Computed values

Formula & Space group & System & Theory & Remark & Result & expt. \\
\hline
Cd4 S1 Se3 & R3m, No. 160 & - & LDA & - & average volume per atom 26.7 Å^3/atom & - \\
La2 O5 Te2 Zr2 & I4/mmm, No. 139 & - & MACE-MPA-0+D3(BJ) (machine-learned potential) & doubtful: it relaxed to a cell whose proportions differ from the given one's by over 8% & elastic tensor component C$_{44}$ 22.34 GPa; VRH Poisson's ratio 0.325; longitudinal sound speed in the polycrystalline material 5.080 km s⁻¹; speed of sound (shear waves, polycrystal) 2.585 km s⁻¹; θ$_{D}$ from elastic constants 316.4 K & - \\
FrAlO2 & Fd-3m & - & PET-MAD-S 1.6+D3(BJ) (machine-learned potential) & - & G$_{Hill}$ 48.48 GPa; Hill Young's modulus E$_{H}$ 127.2 GPa; VRH Poisson's ratio 0.312; longitudinal sound speed in the polycrystalline material 5.127 km s⁻¹; speed of sound (shear waves, polycrystal) 2.678 km s⁻¹; θ$_{D}$ from elastic constants 344.8 K & - \\
In3 Pd3 Pt3 Sc2 Zr1 & Imm2, No. 44 & - & GGA-PBEsol & doubtful: the cell and its end members may not have kept one structure & mixing energy relative to ScPtPdIn and ZrPtPdIn in the F$\bar{4}$3m structure -0.696 meV/atom & - \\
As1 Ca4 O1 P1 & I4mm, No. 107 & - & AM05 & - & theoretical band gap 1.18 eV & - \\
NbSe & P63/mmc & on the lattice of NbS & HSE & - & wavenumber of the lowest-lying optical phonon at the Brillouin zone centre (negative if imaginary) 182.5 cm⁻¹ & - \\
Mo4 W5 & P$\bar{3}$m1, No. 164 & +4.5% shear strain between [1-100] and [0001] & TM & - & density of states N(E) averaged over approximately E$_{F}$ ± 0.2 eV 0.504 states/eV per atom; shear stress component 7.219 GPa & - \\
Ba1 S2 & I4/mcm, No. 140 & +1.5% biaxial strain in the (001) plane, other dimensions held & vdW-DF2 & - & E(ε) − E(0) 3.882 meV/atom; mean biaxial stress (tension positive) 1.458 GPa & - \\
Bi1 Pb2 Sr1 & P4/mmm, No. 123 & +1.6% biaxial strain in the (110) plane, other dimensions held & HSE & doubtful & density of states N(E) averaged over approximately E$_{F}$ ± 0.2 eV 0.513 states/eV per atom & - \\
TaNi5 & P-62m & - & PET-OMat-S (machine-learned potential) & - & bulk modulus B 213 GPa & - \\
wurtzite HgS & - & - & SCAN+rVV10 & - & average volume per atom 25.5 Å^3/atom & HgS (F-43m): volume = 25.05 Å³/atom (diffraction) \\
Al2 Ga1 N3 & Cmc2$_{1}$, No. 36 & - & PET-OMAD-S (machine-learned potential) & - & θ$_{D}$ from elastic constants 756.3 K & - \\
Cu1 Mo4 Pt3 & Cmm2, No. 35 & - & r²SCAN & - & resistivity ρ at 300 K 31.5 μΩ cm & - \\
GaGeP & P3m1 & - & RPA@r²SCAN & - & heat of formation -0.32 eV atom⁻¹ & - \\
Ba2 Ca1 Sr1 & P4mm, No. 99 & - & r²SCAN+SOC & - & heat of formation 0.02 eV atom⁻¹ & - \\
NiAs-type BaO & P63/mmc & - & r²SCAN & - & theoretical min. direct gap 2.922 eV & BaO (NaCl type, Fm-3m): smallest direct gap = 3.98 eV (single crystal, 2 K, direct gap at X point) \\